DFT results

[HSE06@PBE] Cs3NbO8 in I-42m: computed Eg = 5.10 eV
[PBEsol] B1 lithium chloride: mean atomic volume = 16.2 Å³/atom [expt.: volume 17.00 Å³/atom (diffraction)]
[PBEsol] 4H-germanium, +2.25% biaxial strain parallel to (10-10) (remark: doubtful): total energy per atom referenced to zero strain = 10.75 meV atom⁻¹
[PBEsol] AlNbO4 in P-4m2, at 20 GPa: relative change in volume ΔV/V0 = -8.118 %
[PBEsol] Cs4HgP2 in R-3m (remark: without LO-TO splitting): highest optical phonon frequency at Γ = 321 cm^-1
[PET-OMat-S (machine-learned potential)] TaTi3Si4 in Pmmm, -3% uniaxial strain along [100]: mean atomic volume = 14.9 Å³/atom
[PBEsol] orthorhombic ordered Co2Ge0.5Si0.5 in Pmn21, No. 31: computed Eg = 0.00 eV
[PBEsol] trigonal ordered Sn1.5Ge0.5C in P3m1, No. 156, 2 GPa: unit cell dimension a = 3.686 Å, unit-cell parameter c = 9.680 Å, density ρ = 6.600 g/cc, nearest-neighbor distance averaged over all atoms = 2.248 Å, mean distance between the Sn site and its first-shell neighbors = 2.216 Å
[PBE0@PBE] CuPt-ordered Ga0.5Al0.5As, +3.6% strain along the [0001] axis, no transverse cell relaxation: computed minimum direct band gap = 1.963 eV
[PBE] H2CdTiO4 in Pm (remark: doubtful: it includes the strain energy of another functional's geometry): ΔHf = -1.76 eV atom⁻¹
[r2SCAN] trigonal Au2CdGeO4 in P-3m1, No. 164: average DOS within approximately ±0.2 eV of the Fermi level = 0.521 states/eV per atom
[PBEsol] GaAl2B2N5 in Cm, -2% uniaxial strain along [001]: conduction-band effective mass = 0.45 m0
[PW91] hexagonal Ta3FeS6 in P6322, No. 182, spin-restricted: average DOS within approximately ±0.4 eV of the Fermi level = 0.396 states/eV per atom
[LDA] tetragonal ordered Sn0.5Ge0.5 in I-4m2, No. 119: ΔHf = 0.19 eV atom⁻¹
[PBE] pyrochlore yttrium pyrogermanate in Fd-3m, No. 227, uniaxial [111] strain of +1.2%: harmonic average of the effective mass of holes over crystal directions = 1.671 m0, total energy per atom referenced to zero strain = 1.202 meV atom⁻¹, uniaxial normal stress (compression negative) = 3.013 GPa
[optB86b-vdW] Ga5AsSb4 in P4/mmm: average DOS within approximately ±0.2 eV of the Fermi level = 0.492 states/eV per atom
[LDA] rhombohedral ordered Mg0.25Cd0.5Zn0.25O in R3m, No. 160: ΔHf = -1.59 eV atom⁻¹
[PBEsol] Pb2ZrSnO6 in Pmm2: harmonic average of the effective mass of holes over crystal directions = 0.632 m0
[Stillinger-Weber (force field)] Zn7S6Se in Imm2, -0.5% biaxial strain in the (001) plane: mean atomic volume = 20.2 Å³/atom
[PBE+U] tetragonal CsRb2VF7 in P4/mbm, No. 127: unit cell dimension a = 8.448 Å, unit-cell parameter c = 6.018 Å
[HSE06@PBE] hexagonal ordered Al0.75In0.25N in P63mc, No. 186, ε_biax = +3% in the (0001) plane, all other strains zero: computed minimum direct band gap = 3.461 eV
[RPBE] tetragonal YMn2Ge2C in P4/mmm, No. 123, AFM, alternating (110) planes: net magnetization = 0.00 μB per atom
[MACE-MPA-0 (machine-learned potential)] rhombohedral YGaO3 in R-3c, No. 167: mean atomic volume = 11.4 Å³/atom
[MACE-MPA-0 (machine-learned potential)] Li2Pd3SN8 in R-3m: bulk modulus B0 = 96 GPa
[PET-OMat-S (machine-learned potential)] rhombohedral ZrMoMn2Ru4 in R-3m, No. 166 (remark: without LO-TO splitting): highest optical phonon frequency at Γ = 225 cm^-1
[RPBE] monoclinic MnFePt2Ni4 in C2/m, No. 12, +2.25% strain along the [001] axis, no transverse cell relaxation: computed Eg = 0.00 eV
[PBE] monoclinic ordered Sn0.5Ge0.5Si2N4 in Pm, No. 6, uniaxial [100] strain of +2.4%: distance from Sn to its farthest first-shell neighbor = 2.040 Å, average transverse strain = -0.607 %
[PET-MAD-S 1.6 (machine-learned potential)] trigonal Rb4PtPdC4 in P-3m1, No. 164, +3% biaxial strain parallel to (0001): total energy per atom referenced to zero strain = 8.438 meV atom⁻¹, mean in-plane stress (negative in compression) = 1.578 GPa
[rev-vdW-DF2] orthorhombic SrCaAsBr in Pmm2, No. 25, using the SrCaAsI cell parameters: Debye temperature derived from elastic moduli = 102.8 K
[PBEsol] orthorhombic BaPbZr2O6 in Amm2, No. 38: computed Eg = 3.42 eV
[PBEsol] rhombohedral ScIn3O6 in R3, No. 146, ε_biax = +1.6% in the (0001) plane, all other strains zero: conduction-band effective mass = 0.25 m0
[PBE] orthorhombic B3N2P in Imm2, No. 44, uniaxial [100] strain of -1.6%: conduction-band effective mass = 0.32 m0